Calculated properties

[OFR2] hcp erbium: lattice parameter a = 3.549 Å, c-axis lattice parameter = 5.499 Å [measured: a = 3.559, c = 5.587 Å (hcp)]
[DFT-PBEsol] orthorhombic Pd2Ga (space group Pnma, No. 62): lattice parameter a = 5.464 Å, unit cell dimension b = 4.048 Å, c-axis lattice parameter = 7.764 Å [measured: a = 5.483, b = 4.056, c = 7.786 Å (295 K, diffraction, on the paper's own axes)]
[BEEF-vdW] rubidium-intercalated graphite (RbC8): lattice parameter a = 4.966 Å, unit cell dimension b = 8.601 Å, c-axis lattice parameter = 23.511 Å [measured: a = 4.95, c = 22.78 Å (on the paper's own axes)]
[r2SCAN+D3] tetragonal bismuth copper oxyselenide (space group P4/nmm, No. 129): lattice parameter a = 3.898 Å, c-axis lattice parameter = 8.941 Å [measured: a = 3.93, c = 8.932 Å (293 K, neutron powder diffraction)]
[optB88-vdW] orthorhombic K4Nb2S11 (space group Pca21, No. 29): lattice parameter a = 13.171 Å, unit cell dimension b = 7.420 Å, c-axis lattice parameter = 17.926 Å [measured: a = 13.107, b = 7.471, c = 17.966 Å (293 K, diffraction, on the paper's own axes)]
[optB88-vdW] orthorhombic Cs2MgGe3Se8 (space group P212121, No. 19): lattice parameter a = 7.708 Å, unit cell dimension b = 12.603 Å, c-axis lattice parameter = 18.009 Å [measured: a = 7.663, b = 12.724, c = 17.772 Å (293 K, diffraction, on the paper's own axes)]
[revPBE] beta-manganese sulfide: lattice parameter a = 5.553 Å [measured: a = 5.615 Å (zinc blende, diffraction reference card)]
[DFT-PBE] orthorhombic Sb2Se3 (space group Pnma): lattice parameter a = 12.878 Å, unit cell dimension b = 4.031 Å, c-axis lattice parameter = 11.545 Å [measured: a = 11.741, b = 3.962, c = 11.585 Å (orthorhombic, 40 K, Pnma setting, powder XRD, on the paper's own axes)]
[DFT-PBEsol] vacancy-ordered double perovskite Rb2SnBr6 (space group Fm-3m): lattice parameter a = 10.640 Å [measured: a = 10.577 Å (single crystal, 101 K, single-crystal X-ray diffraction)]
[r2SCAN+rVV10] orthorhombic BaZn2As2: lattice parameter a = 9.952 Å, unit cell dimension b = 4.228 Å, c-axis lattice parameter = 10.832 Å [measured: a = 10.01, b = 4.246, c = 10.91 Å (diffraction, on the paper's own axes)]
[DFT-PBE] chalcostibite CuSbS2 (space group Pnma): lattice parameter a = 6.140 Å, unit cell dimension b = 3.836 Å, c-axis lattice parameter = 14.503 Å [measured: a = 6.016, b = 3.797, c = 14.499 Å (diffraction, on the paper's own axes)]
[revPBE+D3] L12 ScRh3: lattice parameter a = 3.860 Å [measured: a = 3.898 Å (diffraction)]